Simulation summary

crystal  space group  case  theory  remark  result  experimental value
Cd5HgSe3Te3  P3m1  -  r²SCAN  doubtful  lattice thermal conductivity across the c axis at 300 K 1.888 W/(m K)  -
MgGa2SnAs4  I-42m, #121  -  GGA-PBEsol  doubtful  lattice thermal conductivity across the c axis at 300 K 11.48 W/(m K)  -
MgHgTe2  P-4m2, #115  -  GGA-PBEsol  -  lattice thermal conductivity across the c axis at 300 K 1.748 W/(m K); lattice thermal conductivity along the c axis at 300 K 1.279 W/(m K)  -
Sc5In3N8  R-3m  -  r²SCAN  doubtful  lattice thermal conductivity across the c axis at 300 K 12.10 W/(m K)  -
Cd2SeS  P3m1, #156  4 + 4 superlattice  PET-MAD-S 1.6+D3(BJ) (machine-learned potential)  -  lattice thermal conductivity across the c axis at 300 K 5.082 W/(m K)  -
selenium  R-3, #148  -  r²SCAN+D3(BJ)  doubtful  lattice thermal conductivity across the c axis at 300 K 1.189 W/(m K); lattice thermal conductivity along the c axis at 300 K 0.456 W/(m K)  Se (P3121): thermal conductivity = 4.52 W/(m K) (along c, 300 K, compiled reference value); Se (gray, P3121): thermal conductivity = 1.31 W/(m K) (in the basal plane, 300 K)
Ca2CdP2  P3m1, #156  -  r²SCAN  doubtful: two programs disagree under PBEsol  lattice thermal conductivity across the c axis at 300 K 2.234 W/(m K)  -
TlSe-type thallium indium ditelluride  I4/mcm, #140  -  GGA-PBEsol  doubtful  lattice thermal conductivity across the c axis at 300 K 0.284 W/(m K)  thermal conductivity = 0.5 W/(m K) (295 K)
ZnCd2Hg3Te6  P3m1, #156  -  GGA-PBEsol  doubtful  lattice thermal conductivity across the c axis at 300 K 1.700 W/(m K)  -
AgCuIn2S4  I-4, #82  -  r²SCAN  doubtful  lattice thermal conductivity across the c axis at 300 K 2.732 W/(m K)  -
Cd2HgSTe2  P3m1, #156  -  r²SCAN  doubtful  lattice thermal conductivity across the c axis at 300 K 1.384 W/(m K); mean lattice thermal conductivity at 300 K with a single isotope of each element 1.298 W/(m K)  -